PET-OMat-S (machine-learned potential) predicts that ThCr2Si2-type BaCo2As2 has an average volume per atom of 20.0 A^3/atom.
DFT (r2SCAN) gives ordered Zr0.5Ti0.5VN2 [P2/m] (-1.2% isotropic strain within the (001) plane) (remark: doubtful) an average volume per atom of 9.6 A^3/atom.
DFT-PBE gives ordered Zr0.75Hf0.25O2 [I-42m] an average volume per atom of 11.5 A^3/atom.
DFT-PBEsol predicts that ordered Hf0.5Zr0.5O2 [Cmmm] has an average volume per atom of 12.5 A^3/atom.
DFT (r2SCAN) predicts that ordered Ge0.8Sn0.2S0.6Te0.4 [I4mm] has an average volume per atom of 25.5 A^3/atom.
DFT (LDA) gives fluorite-type SiO2 [Fm-3m] an average volume per atom of 7.8 A^3/atom. In experiments on SiO2 (P3221), the volume is 12.55 Å³/atom (diffraction).
DFT (LDA) gives the strontium hafnium hydride SrHfH6 [C2/m] an average volume per atom of 8.2 A^3/atom.
DFT-PBEsol predicts that Ge2Sb2SeTe4 [Cm] has an average volume per atom of 29.2 A^3/atom.
PET-OMAD-S (machine-learned potential) predicts that ordered LiTa0.5Nb0.5O3 [R3] has an average volume per atom of 10.5 A^3/atom.
DFT (r2SCAN) gives hafnium germanate (HfGeO4) [P-4m2] an average volume per atom of 10.5 A^3/atom. Experimentally, HfGeO4 (I41/a) has a volume of 10.34 Å³/atom (diffraction).
PBEsol+D3(BJ) predicts that sellaite (magnesium fluoride) (under 2.5 GPa pressure) has an average volume per atom of 10.6 A^3/atom. In the lab, MgF2 (P42/mnm) at ambient pressure shows a volume of 10.73 Å³/atom (diffraction).
optB88-vdW gives silver (Ag) [Fm-3m] an average volume per atom of 17.6 A^3/atom. Measurements on it find a volume of 17.05 Å³/atom (293 K, diffraction).
DFT-PBE predicts that orthorhombic potassium niobate has an average volume per atom of 13.4 A^3/atom. Measurements on it find a volume of 12.94 Å³/atom (diffraction).
DFT-PBEsol gives intermetallic Ag4Cu3Al [Pmm2] (+1% isotropic strain within the (100) plane) an average volume per atom of 14.7 A^3/atom.
DFT-PBE predicts that SrCdPCl [Pmm2] has an average volume per atom of 27.3 A^3/atom.
MEAM (force field) gives manganese (Mn) [Fmmm] (under 15 GPa pressure) an average volume per atom of 11.4 A^3/atom. As measured, Mn (I-43m) at ambient pressure has a volume of 12.21 Å³/atom (298 K, diffraction).